{"formula": "Al₂VO₅", "sg": "No. 63", "case": "(001) surface plane, d_slab = 14.3 Å", "xc": "PBEsol+DMFT", "maximum PM-phase persistent d-shell moment [μB]": 1.012, "maximum instantaneous local moment of a d shell [μB]": 1.592}
{"formula": "Fe₆GaSi", "sg": "No. 123", "xc": "r2SCAN meta-GGA", "DOS within ~0.4 eV of EF [states/eV per atom]": 0.715, "degree of spin polarisation around EF [%]": -42.90, "largest atomic spin magnetic moment [μB]": 2.595}
{"formula": "Ga₈Te₃Se₄S", "sg": "No. 1", "case": "substitutional As impurity at the Se site (As(Se)) (site 3 of 4), sublattice concentration 1/8", "xc": "rVV10", "remark": "doubtful", "substitutional energy [eV]": 1.13}
{"formula": "1T-VS₂", "sg": "No. 164", "xc": "LDA+SOC", "magnetization M [Bohr magnetons per atom]": 0.00}
{"formula": "Hf₈Al", "sg": "No. 139", "case": "(100) surface plane, d_slab = 9.4 Å", "xc": "r2SCAN meta-GGA", "surface energy [J/m^2]": 2.11}
{"formula": "HfNbPtS₆", "sg": "No. 156", "xc": "r2SCAN+D3(BJ)", "DOS within ~0.4 eV of EF [states/eV per atom]": 0.234}
{"formula": "K₂NiO₂", "sg": "No. 139", "case": "(110) surface plane, d_slab = 8.3 Å", "xc": "GGA-PBEsol", "computed energy gap [eV]": 0.93}
{"formula": "Ti₂CrRh", "sg": "No. 123", "case": "(110) surface plane, d_slab = 6.4 Å", "xc": "DFT-LDA", "remark": "doubtful", "work function Φ [eV]": 4.72}
{"formula": "Ru₂CoNiAl₄", "sg": "No. 123", "case": "substitutional Pd impurity at the Ru site (Pd(Ru)) (site 1 of 2), sublattice concentration 1/8", "xc": "MS-PBEl", "DOS within ~0.4 eV of EF [states/eV per atom]": 0.248}
{"formula": "CaZn3Al", "sg": "I4mm", "case": "(100) surface, 8.3 Å film", "xc": "SOGGA", "work function Φ [eV]": 3.75}
{"formula": "CdSn2I6", "sg": "C2/m", "xc": "r2SCAN+D3(BJ)", "reciprocal of the direction-averaged inverse hole effective mass [m_0]": 0.733}
{"formula": "Sn8Ge2S9Se", "sg": "P1", "case": "neutral Ge-on-S antisite (site 7 of 9), 40-atom cell", "xc": "GGA-PBEsol", "average outward displacement of the defect's nearest neighbors [Å]": -0.073, "displacement d_max of the most displaced host atom [Å]": 0.189}
{"formula": "Ca₂NbNi₃As₄", "sg": "No. 21", "case": "substitutional P impurity at the As site (P(As)) (site 3 of 3), sublattice concentration 1/12", "xc": "r2SCAN meta-GGA", "substitutional energy [eV]": -0.39}
{"formula": "Li2HgHF6", "sg": "C2/m", "xc": "GGA-PBEsol", "V/N [Å^3/atom]": 10.9}
{"formula": "CoAuIn", "sg": "No. 156", "case": "(112̄0) surface plane, d_slab = 4.4 Å", "xc": "vdW-DF-cx", "remark": "doubtful: it includes the strain energy of another functional's geometry", "surface energy [J/m^2]": 1.11}
{"formula": "rhombohedral CrCl₃", "case": "2D slab, 1L", "xc": "rev-vdW-DF2", "computed energy gap [eV]": 1.77, "measured": "CrCl3 (2D monolayer of edge-sharing CrCl6 octahedra, R-3): band gap 2.68 eV (monolayer, film, 4.3 K, scanning tunnelling spectroscopy)"}
{"formula": "ScNbGe", "sg": "I4/mmm", "case": "(001) surface, 22.2 Å film", "xc": "PET-MAD-S 1.6 (machine-learned potential)", "surface energy [J/m^2]": 1.08}
{"formula": "MgY4In3", "sg": "I4/mmm", "case": "(100) surface, 7.9 Å film", "xc": "r2SCAN meta-GGA", "surface energy [J/m^2]": 1.00}
{"formula": "Pb₇STe₆", "sg": "No. 2", "case": "substitutional Al impurity at the Pb site (Al(Pb)) (site 4 of 4), sublattice concentration 1/14", "xc": "r2SCAN meta-GGA", "cell parameter a [Å]": 4.622, "lattice parameter b [Å]": 7.878, "length of lattice vector c [Å]": 13.57, "relative variation of the volume per atom [%]": 0.237}
{"formula": "Ru3CoAl4", "sg": "I4/mmm", "case": "(100) surface, 4.2 Å film", "xc": "vdW-DF-cx", "DOS within ~0.2 eV of EF [states/eV per atom]": 1.230, "degree of spin polarisation around EF [%]": -30.52, "largest atomic spin magnetic moment [μB]": 1.209}
{"formula": "IrRh₃", "sg": "No. 221", "xc": "HSE06 hybrid DFT", "computed energy gap [eV]": 0.00}
{"formula": "LaLuCu₂O₂Se₂", "sg": "No. 99", "case": "substitutional F impurity at the O site (F(O)), sublattice concentration 1/8", "xc": "SevenNet-l3i5 (machine-learned potential)", "substitutional energy [eV]": -0.37}
{"formula": "CsRbNa₄As₂", "sg": "No. 25", "xc": "GGA-PBEsol", "V/N [Å^3/atom]": 32.2}
{"formula": "Pt₅Cu₇", "sg": "No. 65", "xc": "HSE06 hybrid DFT", "DOS within ~0.4 eV of EF [states/eV per atom]": 0.448}
{"formula": "Ba₄SbTe₂Cl", "sg": "No. 139", "case": "(100) surface plane, d_slab = 13.7 Å", "xc": "GGA-PBEsol", "surface energy [J/m^2]": 0.29}
{"formula": "Sc₂Ni₆Si", "sg": "No. 164", "case": "(0001) surface plane, d_slab = 15.9 Å", "xc": "HSE06 hybrid DFT", "remark": "doubtful: it includes the strain energy of another functional's geometry", "surface energy [J/m^2]": 1.49}
{"formula": "thortveitite-type In₂Ge₂O₇", "case": "substitutional Pt impurity at the In site (Pt(In)), sublattice concentration 1/6", "xc": "r2SCAN+rVV10", "total magnetic moment per cell [μB]": 1, "largest atomic spin magnetic moment [μB]": 0.561}
{"formula": "LiNbO3-type LiUO₃", "case": "(112̄0) surface plane, d_slab = 10.8 Å", "xc": "HSE06 hybrid DFT", "magnetization M [Bohr magnetons per atom]": 0.20}
{"formula": "Fr2WBr6", "case": "(111) film, about 12 Å thick (on the ordered crystal's own axes), with I for the outermost Br", "xc": "optB86b-vdW", "computed energy gap [eV]": 0.00}
{"formula": "LaScPd₆", "sg": "No. 123", "case": "substitutional In impurity at the Pd site (In(Pd)) (next to 8 Pd and 4 Sc), sublattice concentration 1/24", "xc": "r2SCAN+SOC", "remark": "doubtful: it includes the strain energy of another functional's geometry", "substitutional energy [eV]": -0.87}
{"formula": "GeSb₂Te₄", "sg": "No. 160", "case": "substitutional Ru impurity at the Sb site (Ru(Sb)) (site 2 of 2), sublattice concentration 1/8", "xc": "SCAN", "remark": "doubtful", "total magnetic moment per cell [μB]": 0.333, "largest atomic spin magnetic moment [μB]": 0.046}
{"formula": "chalcopyrite ZnSiSb₂", "case": "(110) surface plane, d_slab = 12.8 Å", "xc": "DFT-LDA", "ionization potential [eV]": 4.84}